KBrF4 (potassium tetrafluorobromate) [I4/mcm], substitutional chlorine impurity at the fluorine site (ClF), sublattice concentration 1/16
functional: DFT-HSE06
lattice constant a: 6.386 Å
lattice constant c: 11.34 Å
mean distance from the doped site to its nearest neighbour: 2.275 Å
change in volume per atom: 5.226 %

scheelite-type BaWO4 [I41/a], Bi substituting for W, 1 in 4
functional: DFT-r2SCAN
lattice constant a: 5.712 Å
lattice constant c: 12.54 Å
mean distance from the doped site to its 4 nearest neighbours: 2.002 Å
change in volume per atom: 1.219 %

BaMgZnGa2 [I-4m2]
functional: DFT-r2SCAN
lattice constant a: 4.580 Å
lattice constant c: 11.29 Å

MnFe2Ni [P-6m2]
functional: DFT-r2SCAN
lattice constant a: 2.590 Å
lattice constant c: 8.436 Å

CdHg4ZnS6 [Cm]
functional: DFT-PBEsol
lattice constant a: 7.071 Å
lattice constant b: 12.25 Å
lattice constant c: 7.076 Å

Pt6Ni5Al [C2/m]
functional: DFT-PBEsol
lattice constant a: 12.94 Å
lattice constant b: 5.411 Å
lattice constant c: 4.472 Å
density: 15.85 g/cm³
mean distance to the nearest neighbour: 2.603 Å
β of the conventional cell: 93.95 °

LaY2Ir7Cu2 [C2/m], substitutional scandium impurity at the yttrium site (ScY), sublattice concentration 1/6
functional: DFT-r2SCAN
lattice constant a: 9.211 Å
lattice constant b: 5.318 Å
lattice constant c: 8.956 Å
mean distance from the doped site to its 16 nearest neighbours: 3.135 Å
change in volume per atom: -0.584 %

Au4In5Sn3 [R3m]
functional: DFT-r2SCAN
lattice constant a: 4.676 Å
lattice constant c: 46.07 Å

Cs2AuCuSe2 [C2/m]
functional: DFT-HSE06
lattice constant a: 15.76 Å
lattice constant b: 5.500 Å
lattice constant c: 5.466 Å
density: 4.797 g/cm³
mean distance to the nearest neighbour: 2.775 Å
β of the conventional cell: 90.83 °

LiNiH3 [Pm-3m]
functional: DFT-r2SCAN
lattice constant a: 3.218 Å

Si2Te3 (silicon telluride), sheet
functional: DFT-r2SCAN
lattice constant a: 6.799 Å
height between the outermost atoms: 3.636 Å

BaRu2As2, (101) film, thickness: approx. 8 Å, indexing: ordered cell
functional: DFT-PBEsol
lattice constant a: 4.151 Å
lattice constant b: 12.78 Å
mean distance to the nearest neighbour: 2.587 Å
height between the outermost atoms: 6.653 Å

MgRu2Al3 [P4/mmm], substitutional calcium impurity at the magnesium site (CaMg), sublattice concentration 1/9
functional: DFT-r2SCAN
lattice constant a: 3.074 Å
lattice constant c: 9.486 Å
mean distance from the doped site to its 14 nearest neighbours: 3.056 Å
change in volume per atom: 1.444 %

Y2VO5 [C2/c]
functional: DFT-HSE06
lattice constant a: 15.04 Å
lattice constant b: 6.851 Å
lattice constant c: 10.29 Å
β of the conventional cell: 121.8 °

Au2Cu3 [P4/m], substitutional platinum impurity at the gold site (PtAu), sublattice concentration 1/12
functional: DFT-r2SCAN
lattice constant a: 6.148 Å
lattice constant c: 3.671 Å
mean distance from the doped site to its 12 nearest neighbours: 2.686 Å
change in volume per atom: -0.624 %

CeCo3B2 [P6/mmm], substitutional aluminum impurity at the cobalt site (AlCo), sublattice concentration 1/18
functional: DFT-r2SCAN
lattice constant a: 5.038 Å
lattice constant c: 2.988 Å
mean distance from the doped site to its 4 nearest neighbours: 2.264 Å
change in volume per atom: 1.154 %

PtTe2 (platinum ditelluride) [P-3m1], substitutional antimony impurity at the tellurium site (SbTe), sublattice concentration 1/18
functional: DFT-r2SCAN
lattice constant a: 4.053 Å
lattice constant c: 5.451 Å
mean distance from the doped site to its 3 nearest neighbours: 2.699 Å
change in volume per atom: -1.228 %

Fe2CoNi [Pmmm]
functional: DFT-PBEsol
lattice constant a: 2.483 Å
lattice constant b: 3.477 Å
lattice constant c: 4.999 Å
density: 8.824 g/cm³
mean distance to the nearest neighbour: 2.473 Å
mean distance from Fe to its 12 nearest neighbours: 2.480 Å

Mg3Y3Ir2Al [P31m], substitutional palladium impurity at the iridium site (PdIr), sublattice concentration 1/6
functional: DFT-r2SCAN
lattice constant a: 7.314 Å
lattice constant c: 4.190 Å
mean distance from the doped site to its 9 nearest neighbours: 2.998 Å
change in volume per atom: 0.830 %

CaPd2Zn2 [P4/mbm], Ag substituting for Pd, 1 in 12
functional: DFT-r2SCAN
lattice constant a: 7.510 Å
lattice constant c: 2.964 Å
mean distance from the doped site to its 12 nearest neighbours: 2.914 Å
change in volume per atom: 0.808 %

Fe (iron) [I4/mmm], substitutional indium atom (InFe), sublattice concentration 1/36
functional: DFT-PBEsol
remark: doubtful: the cells may be in different spin or electronic states, so their differences needn't come from the stated change
lattice constant a: 2.454 Å
lattice constant c: 3.456 Å
change in volume per atom: 5.458 %

Sc2Ir3Rh3B4 [P2/m]
functional: DFT-r2SCAN
lattice constant a: 5.359 Å
lattice constant b: 3.046 Å
lattice constant c: 9.342 Å

YB6 [Pm-3m], In substituting for Y, 1 in 8
functional: DFT-r2SCAN
lattice constant a: 4.107 Å
mean distance from the doped site to its 24 nearest neighbours: 3.033 Å
change in volume per atom: 1.310 %

K2BaCuN6O12 [Fmmm]
functional: DFT-r2SCAN
lattice constant a: 10.62 Å
lattice constant b: 10.67 Å
lattice constant c: 11.19 Å
expt.: a = 10.685, b = 10.728, c = 11.219 Å (diffraction, on the paper's own axes)